Calculated properties

Compound  Space group  System  Theory  Theoretical energy gap [eV]  measured
In2Ga4ScAlSe12  P1  +1.5% biaxial strain in the (010) plane  PBE  0.65  -
AlInCu<sub>2</sub>O<sub>4</sub>  P2/m, No. 10  -  PBE0  3.28  -
V<sub>7</sub>Ta<sub>3</sub>Ge<sub>6</sub>  P-62m, No. 189  -  SCAN  0.00  -
TiHfPb<sub>2</sub>O<sub>6</sub>  Pmm2, No. 25  -  HSE06  3.59  -
Mg<sub>4</sub>CBr<sub>4</sub>  I4/mmm, No. 139  -  PBEsol  0.90  -
SiGeO<sub>4</sub>  P1, No. 1  P = 4 GPa  r2SCAN  4.71  -
MoWS<sub>2</sub>Se<sub>2</sub>  Pm, No. 6  +2% (001) biaxial strain  r²SCAN+D3(BJ)  0.66  MoWS2Se2 (alloy, P63/mmc): optical gap 1.74 eV (nanostructure, UV-Vis absorbance)
beta-GaSe  -  -  HSE06  1.71  band gap 2.0 eV
PbGeSi<sub>14</sub>  P-42m, No. 111  uniaxial [001] strain of +1.6%  HSE06  0.55  -
InScN<sub>2</sub>  P4/nmm, No. 129  -  AM05  0.48  -
Nb<sub>2</sub>LuLaO<sub>8</sub>  C2, No. 5  -  r2SCAN  4.01  -
NiTa2  Fm-3m  -  LDA  0.00  NiTa2 (C16, I4/mcm): band gap 0 eV (a metal, no gap)
WCaBa<sub>2</sub>O<sub>6</sub>  I4/m, No. 87  +2.4% (110) biaxial strain  GLLB-SC  5.17  unstrained WCaBa2O6 (I4/m): band gap 3.6 eV (powder, diffuse reflectance)
Mo<sub>5</sub>W<sub>3</sub>N<sub>8</sub>  P-6m2, No. 187  uniaxial [0001] strain of -0.75%  PBEsol  0.00  -
WO<sub>3</sub>  P-42<sub>1</sub>m, No. 113  +2.4% (001) biaxial strain  PBE  1.61  WO3 (P21/c): band gap 2.7 eV (n-type)
TiSiO<sub>4</sub>  P2<sub>1</sub>, No. 4  -  r²SCAN0  7.02  -